compound & space group & case & experiment & functional & remark & result \\
\hline
FeRh2S4 & P-1 & - & - & LDA & - & total magnetic moment per atom 0.00 μ_B/atom \\
hexagonal Laves phase Mn$_2$Co$_3$Ge & P6$_3$/mmc & (11$\bar{2}$0) in-plane biaxial strain of -1% & - & r2SCAN+rVV10 & - & total magnetic moment per atom 2.13 μ_B/atom \\
La$_4$Pb$_2$O & I4/mmm & - & - & vdW-DF & - & theoretical bandgap 0.00 eV \\
MnPd$_3$Zn$_4$ & P4/mmm & (001) in-plane biaxial strain of +2% & - & r2SCAN & - & theoretical bandgap 0.00 eV \\
CdPb$_4$S$_5$ & I4/mmm & -2% [100] uniaxial strain & - & r2SCAN & - & electron band mass 0.26 m0 \\
UFeGa & P-62m & +2.4% uniaxial strain along [0001] & - & AM05 & - & near-Fermi-level density of states (DOS, window half-width ≈ 0.2 eV) 1.721 states/eV per atom; spin polarisation of the electronic states near the Fermi level 23.79 %; largest local spin magnetic moment μ$_{spin}$ 0.654 Bohr magnetons \\
trisilver arsenate & R3c & +1% strain along the [11$\bar{2}$0] axis, no transverse cell relaxation & - & PBEsol & - & strain energy 0.183 meV per atom; applied uniaxial stress (σ > 0 for tension) 0.768 GPa \\
Mo$_3$IrN & Pm$\bar{3}$m & with the lattice vectors of Cr$_3$IrN & - & PBEsol & - & bulk elastic modulus 758 GPa \\
YSeCl & Pmmn & - & - & MACE-MPA-0+D3(BJ) (machine-learned potential) & - & volume 28.5 Å³ per atom \\
MnFe & Pm-3m & - & - & LDA & doubtful: it includes the strain energy of another functional's geometry & E$_f$ 0.10 eV/atom \\
In$_7$Te & Fm$\bar{3}$m & +0.8% [111] uniaxial strain & - & HSE06 & - & strain energy -0.079 meV per atom; applied uniaxial stress (σ > 0 for tension) 0.076 GPa \\
CrFe$_2$Ni$_5$ & I4/mmm & - & - & r2SCAN & doubtful: it relaxed to a cell whose proportions differ from the given one's by over 8% & E$_f$ 0.03 eV/atom \\
TiSHCl & R3m & (0001) in-plane biaxial strain of -0.8% & - & rVV10 & - & volume 14.8 Å³ per atom \\
HfMo2Se8 & P-3m1 & - & - & HSE06+D3 & - & theoretical lowest direct bandgap 0.884 eV; direction-averaged hole mass m$_h$ (harmonic mean) 0.513 m0 \\
wurtzite ZnTe & P63mc & +3% biaxial strain in the (11-20) plane & ZnTe (P63mc): band gap = 2.3 eV (nanostructure, micro-photoluminescence of single nanowires at room temperature) & PBEsol+D3 & - & theoretical lowest direct bandgap 1.015 eV \\
CoSbTe & Pmn2$_1$ & - & - & PBEsol & - & E$_f$ -0.29 eV/atom \\
alpha-perfluoromethane & - & pressure: 1.5 GPa & - & PBEsol+D3(BJ) & - & theoretical bandgap 11.13 eV \\
2H-aluminium nitride & - & strained +1.5% in shear between [1$\bar{1}$00] and [11$\bar{2}$0] & unstrained AlN (2H, P63mc): band gap = 6.2 eV (direct) & HSEsol & - & theoretical bandgap 5.57 eV \\
TaW$_2$Cu & Fm$\bar{3}$m & - & - & r2SCAN & doubtful & near-Fermi-level density of states (DOS, window half-width ≈ 0.2 eV) 0.729 states/eV per atom \\
Na3VTe4 & R3m & - & - & MACE-MPA-0+D3(BJ) (machine-learned potential) & without LO-TO splitting & highest phonon wavenumber at q = 0 (without LO–TO splitting) 250 cm⁻¹ \\
magnesium metagermanate & P2$_1$/m & pressure: 1 GPa & MgGeO3 (Pbca) at ambient pressure: optical gap = 5.68 eV (polycrystal, 295 K, diffuse reflectance) & HSE06+D3 & - & theoretical lowest direct bandgap 5.378 eV \\
vacancy-ordered double perovskite Rb2SeBr6 & Fm-3m & - & - & LDA & - & theoretical bandgap 1.74 eV \\
MgAl2SnO6 & R3 & - & - & HSE06+BSE & - & refractive index n at 589 nm with electron-hole interaction 1.928 \\
WMo$_4$Al$_3$ & I4/mcm & - & - & PET-MAD-S 1.6 (machine-learned potential) & - & bulk elastic modulus 196 GPa \\
Dy6Al2O & Fm-3m & - & - & PBEsol & - & E$_f$ -0.85 eV/atom \\
chalcopyrite cadmium germanium diarsenide & I$\bar{4}$2d & - & - & MS1 & - & volume 25.5 Å³ per atom \\
SnTaO3 & C2 & +0.8% biaxial strain in the (100) plane & - & r2SCAN & - & unit-cell parameter a 5.294 angstrom; lattice constant b 9.259 angstrom; unit-cell parameter c 7.111 angstrom; mass per unit volume 6.824 g/cc; mean nearest-neighbor separation 2.037 angstrom; minimum first-shell distance around Ta 1.933 angstrom \\
Sc$_2$FeGa$_4$Sn$_2$ & I4/mmm & - & - & HSE06 & - & theoretical bandgap 0.00 eV \\
WPt4 & I4/m & +1.2% biaxial strain in the (110) plane & - & PBEsol & - & near-Fermi-level density of states (DOS, window half-width ≈ 0.2 eV) 0.866 states/eV per atom; strain energy 5.735 meV per atom; mean in-plane stress σ$_∥$ (positive = tensile) 5.004 GPa \\
zinc carbodiimide & P6$_3$/mmc & - & ZnCN2 (I-42d): volume = 13.16 Å³/atom (293 K, diffraction) & LDA & - & volume 10.1 Å³ per atom \\
ScInTe$_3$ & Cmc2$_1$ & -1.5% [100] uniaxial strain & - & rev-vdW-DF2 & - & volume 32.6 Å³ per atom \\
ordered Cd$_{0.25}$Zn$_{0.75}$O & R$\bar{3}$m & (0001) in-plane biaxial strain of +2% & - & SevenNet-0+D3(BJ) (machine-learned potential) & - & volume 11.0 Å³ per atom \\